Simulation summary

Calculations on chalcopyrite ZnGeP$_2$ [I$\bar{4}$2d] (-1.5% (001) biaxial strain) with DFT (r2SCAN) yield a V/N of 19.6 Å3/atom. Measurements on unstrained ZnGeP2 (I-42d) find a volume of 20.05 Å³/atom (diffraction).
Calculations on NiCeAs [P6$_3$/mmc] with OFR2 yield a V/N of 18.9 Å3/atom.
Calculations on Ir2RhAl3 [Cmmm] (-2% biaxial strain in the (001) plane) with DFT (PBEsol) (remark: without LO-TO splitting) yield a highest-frequency Γ mode without LO–TO splitting of 363 cm^-1.
Calculations on ordered Ge$_{3.5}$Si$_{2.5}$C [R3m] with hybrid DFT (HSE06) yield an E$_f$ of 0.39 eV per atom.
With DSH+SOC, we obtain for Bi$_2$OS$_2$ [P4/nmm] (under biaxial strain of +3% in the (001) plane, other dimensions fixed) a calculated direct gap E$_g$,dir of 0.712 eV. Experiment gives Bi2OS2 (P4/nmm) an optical gap of 0.99 eV (from a Tauc plot that assumes a direct transition, at an unstated temperature, by diffuse reflectance, on a powder).
Calculations on CuLaSb [P$\bar{6}$m2] (at the lattice parameters of LaPtSb) with revTPSS yield a density of states N(E) averaged over approximately E$_F$ ± 0.2 eV of 0.817 states/eV per atom and an average v$_F$ of 3.180 10⁵ m/s.
With hybrid DFT (HSE06), we obtain for W$_3$TaCN$_3$ [Pmm2] (at the lattice parameters of VW$_3$CN$_3$) a calculated bandgap energy of 0.00 eV.
Calculations on ordered Mg$_{0.5}$Zn$_{1.5}$Ag [P6/mmm] (at the lattice parameters of MgPd$_2$Zn$_3$) with HISS+SOC yield a density of states N(E) averaged over approximately E$_F$ ± 0.2 eV of 0.216 states/eV per atom.
Calculations on GeS$_2$ [P4$_1$2$_1$2] with DFT (r2SCAN) yield a density ρ of 3.159 g/cm3, a mean distance to the closest neighbouring atom of 2.209 angstrom, a length of lattice vector a of 5.914 angstrom, a lattice constant c of 8.220 angstrom and an average nearest-neighbor distance around S (CN = 2) of 2.231 angstrom. When GeS2 (phase not stated) is measured, the density is 2.94 g/cm³ (287 K).
With r2SCAN+rVV10, we obtain for PdIn2 [I4/mcm] (remark: doubtful) a density of states N(E) averaged over approximately E$_F$ ± 0.2 eV of 0.353 states/eV per atom.
With hybrid DFT (HSE06), we obtain for Al$_2$NbMo [P4/mmm] (at the lattice parameters of TiNbAl$_2$) a density of states N(E) averaged over approximately E$_F$ ± 0.2 eV of 0.572 states/eV per atom.
Calculations on ordered Sr$_{0.5}$Ca$_{0.5}$CdSn [P3m1] with DFT (r2SCAN) (remark: without LO-TO splitting) yield a highest-frequency Γ mode without LO–TO splitting of 178 cm^-1.